Computed values

When monoclinic Y3Sc2AlN6 in No. 12 is calculated with DD-PBE0, the theoretical minimum direct band gap is 1.018 eV.
We ran hybrid DFT (HSE06) on monoclinic Ag3As11 in No. 8 (-1% biaxial strain in the (001) plane) and found that its lowest Γ-point phonon frequency excluding acoustic modes (imaginary reported as negative) is 38.94 cm⁻¹.
When AlAs is calculated with DFT (r2SCAN), the E_form is -0.6 eV atom⁻¹. Measurements on AlAs (F-43m) find a formation enthalpy of -116.32 kJ/mol (298.15 K).
When monoclinic CaCO3 in No. 12 is calculated with r2SCAN+D3(BJ), the V/N is 12 A^3/atom. As measured, CaCO3 (R-3c) has a volume of 12.26 Å³/atom (diffraction).
We ran PBEsol+SOC on tetragonal ordered Cd0.5Zn0.5CuO2 in No. 111 and found that its net spin moment is 0.2 μB/atom.
When rhombohedral Au2LiZn4 in No. 166 is calculated with DFT-PBEsol, the electronic DOS in a window of about ±0.2 eV centered on the Fermi energy is 0.280 states/eV per atom, the G_VRH is 18.22 GPa, the E_Hill is 51.40 GPa, the elastic modulus C11 is 144.6 GPa, the elastic modulus C12 is 94.63 GPa and the elastic modulus C13 is 64.25 GPa.
We ran DFT-PBEsol on ScV2Al4 in I4/mmm and found that its bulk elastic modulus is 124 GPa.
We ran MS-B86bl on L21 NbNi2Ga and found that its electronic DOS in a window of about ±0.2 eV centered on the Fermi energy is 0.568 states/eV per atom and its Fermi-surface average of vF is 3.522 10⁵ m/s.
We ran DFT-PBEsol on Al4N2PAs in P3m1 and found that its lowest Γ-point phonon frequency excluding acoustic modes (imaginary reported as negative) is 57.92 cm⁻¹.
We ran PET-OMAD-S (machine-learned potential) on hexagonal Ti2CuAg3 in No. 187 and found that its polycrystalline transverse sound velocity is 2.238 km s⁻¹ and its Debye temperature from elastic wave velocities is 300.1 K.
When monoclinic ordered Cd0.5Hg0.5Se in No. 8 (+1.5% biaxial strain in the (001) plane) is calculated with Stillinger-Weber (force field), the lowest Γ-point phonon frequency excluding acoustic modes (imaginary reported as negative) is 53.35 cm⁻¹.
We ran DFT-PBEsol on TaNbTiN3 in Amm2 and found that its bulk elastic modulus is 318 GPa.
When hexagonal LaRu2Ga3 in No. 191 is calculated with PET-MAD-S 1.6 (machine-learned potential), the elastic modulus C44 is 68.52 GPa, the Hill-averaged Poisson ratio is 0.309, the longitudinal sound velocity vl (polycrystalline) is 4.627 km s⁻¹, the polycrystalline transverse sound velocity is 2.432 km s⁻¹ and the Debye temperature from elastic wave velocities is 309.8 K.
When monoclinic CoSn in No. 11 (on the lattice of AuSn) is calculated with hybrid DFT (HSE06) (remark: without LO-TO splitting), the top zone-centre optical mode is 147 cm⁻¹.
We ran r2SCAN+rVV10 on monoclinic SrGe2Br3Cl3 in No. 8 (remark: doubtful: the cells may differ in a second way, such as a distortion that only some of them made, so their differences needn't come from the stated change) and found that its E_form is -1.4 eV atom⁻¹.
We ran DFT (r2SCAN) on orthorhombic VAlB in No. 63 and found that its electronic DOS in a window of about ±0.2 eV centered on the Fermi energy is 0.571 states/eV per atom, its ħω_p (directional average) is 4.028 eV and its direction-averaged ρλ is 12.34 10⁻¹⁶ Ω m².